Computed values

Al-doped 4H-SiC (10^20.4 cm⁻³) grown at 2200 °C with an anion share of 1 by VASP (PBEsol with hybrid band edges) (remark: in holes, at the solubility limit) -> log10 of the doping limit in cm⁻³ 18.02
ZrIr2Si2 (P4/nmm) by r²SCAN -> ΔHf -1.00 eV per atom
PoOBr2 (C2/m, no. 12) by r²SCAN+rVV10 -> magnetic moment 0.00 μ_B/atom
ErAl3C3 (P6_3/mmc, no. 194) by r²SCAN (remark: 4f levels left out) -> calculated minimum direct band gap 1.34 eV
Sc2O2S (P6_3/mmc, no. 194), start: r²SCAN by G₀W₀@r²SCAN -> smallest direct energy gap from single-shot GW with r²SCAN orbitals and eigenvalues 4.32 eV, lowest direct bandgap relative to the fundamental bandgap (one-shot GW from r2SCAN) 0.46 eV
TlBiO2(NO3)2 (I212121) by r²SCAN+rVV10 -> magnetic moment 0.00 μ_B/atom
GdFeBr (P-3m1, no. 164) by r²SCAN+rVV10 -> ΔHf -0.94 eV per atom
zabuyelite (Li2CO3) (C2/c, no. 15) by HSE06 -> calculated minimum direct band gap 7.25 eV [experiment: optical gap = 7.5 eV (roughly, between 7.1 and 7.6 eV by the onset's assumed shape, at 295 K, by reflection electron energy loss spectroscopy)]
ScSBr (Pmmn, no. 59) by r²SCAN+D4 -> mean atomic volume 25.7 A^3/atom
YRhSb (Pnma, no. 62), (101) face by r²SCAN -> γ_surf 1.13 J/m²
CuGaI4 (I-4, no. 82) by r²SCAN -> mass density 4.68 g/cc, formation energy with respect to competing phases -28 meV per atom, cohesive energy 2.44 eV per atom
Cs3Bi2Cl9 (R3m) by r²SCAN+rVV10 -> calculated bandgap 3.55 eV [experiment: Cs3Bi2Cl9 (Pnma): optical gap = 3.02 eV (UV-vis absorption)]
EuCd2As2 (P-3m1, no. 164) by r²SCAN+rVV10 -> mean atomic volume 24.6 A^3/atom
alpha-HfNI by rev-vdW-DF2 -> mass density 7.41 g/cc, formation energy with respect to competing phases -107 meV per atom
CoRuP (Pnma, no. 62) by GGA-PBEsol -> mass density 9.38 g/cc, DOS(EF) 1.12 per eV per atom
perovskite KMgF3 (Pm-3m) by a hybrid's calculation of manganese's light (HSE06 ΔSCF on r²SCAN+U's structure, scaled to measurement) -> emission energy Eem of Mn²⁺ 2.09 eV